Computed values

Task: estimate the HSE03 result for Ge2N2O (space group Cmc2_1) (under biaxial strain of +3% in the (001) plane, other dimensions fixed).
Answer: theoretical smallest direct gap 3.247 eV

In the lab, BN (hexagonal (layered), P63/mmc) shows a smallest direct gap of 6.42 eV (film, 300 K, photocurrent excitation spectroscopy).
Q: What does HSE06 give for boron nitride (space group Fmm2) (at 3 gigapascals)?
A: The theoretical smallest direct gap is 5.895 eV.